Simulation summary

Li$_{3}$O (space group P6$_{3}$/mcm, hexagonal)
functional: r2SCAN
volume per atom: 17.7 Å^3/atom

BaMo$_{2}$O$_{6}$ (space group P$\bar{1}$, triclinic), no spin
functional: r2SCAN
volume per atom: 14.6 Å^3/atom

MgV2S3 (space group R-3c)
functional: PBEsol
volume per atom: 15.1 Å^3/atom

V$_{2}$OCl$_{4}$ (space group C2/m, monoclinic)
functional: r2SCAN+U+rVV10
volume per atom: 20.1 Å^3/atom

ScAgC (space group Ama2, orthorhombic)
functional: r2SCAN
volume per atom: 14.6 Å^3/atom

Zn3WO6 (space group Pa-3)
functional: r2SCAN
volume per atom: 12.1 Å^3/atom

ZrMn$_{2}$Be$_{3}$ (space group P6/mmm, hexagonal)
functional: r2SCAN
volume per atom: 12.6 Å^3/atom

Ti3NbAs5 (space group C2/m)
functional: r2SCAN+rVV10
volume per atom: 18.9 Å^3/atom

melilite-type Y$_{2}$Be$_{2}$SiO$_{7}$
functional: r2SCAN
volume per atom: 10.5 Å^3/atom
expt.: volume 10.50 Å³/atom (diffraction)

ScTi7Fe8 (space group Pm-3m)
functional: r2SCAN
volume per atom: 12.9 Å^3/atom

Fe$_{10}$O$_{13}$(OH)$_{2}$Br$_{2}$ (space group C2, monoclinic)
functional: r2SCAN+U+rVV10
volume per atom: 13.5 Å^3/atom

Sr4Ca2PbSnO2 (space group P4/mmm)
functional: r2SCAN
volume per atom: 25.8 Å^3/atom

MgSi3 (space group P21/m)
functional: r2SCAN
volume per atom: 19.8 Å^3/atom

CrZn$_{3}$P$_{4}$ (space group P2$_{1}$/c, monoclinic)
functional: r2SCAN+rVV10
volume per atom: 16.6 Å^3/atom

CoGaAl$_{2}$ (space group P$\bar{3}$m1, trigonal)
functional: r2SCAN
volume per atom: 16.8 Å^3/atom

CuGaGe2P4 (space group Pc), no spin
functional: r2SCAN+rVV10
volume per atom: 19.2 Å^3/atom

TiMoSi$_{2}$ (space group P2$_{1}$, monoclinic)
functional: r2SCAN
volume per atom: 14.6 Å^3/atom

kagome metal CsTi$_{3}$Bi$_{5}$
functional: r2SCAN
volume per atom: 31.6 Å^3/atom

La$_{2}$MgGeO$_{6}$ (space group P2$_{1}$/c, monoclinic)
functional: r2SCAN
volume per atom: 11.8 Å^3/atom

TiMoMn2Si2 (space group Pmc21)
functional: r2SCAN
volume per atom: 13.4 Å^3/atom

Zr$_{6}$CO$_{8}$Se$_{2}$ (space group P$\bar{3}$m1, trigonal)
functional: r2SCAN+rVV10
volume per atom: 13.6 Å^3/atom

Mg2HgO3 (space group P3m1)
functional: r2SCAN+rVV10
volume per atom: 12.9 Å^3/atom

Ag$_{2}$InGe (space group Pmma, orthorhombic)
functional: r2SCAN
volume per atom: 20.4 Å^3/atom

NaAl(CO3)2 (space group R-3)
functional: r2SCAN
volume per atom: 9.7 Å^3/atom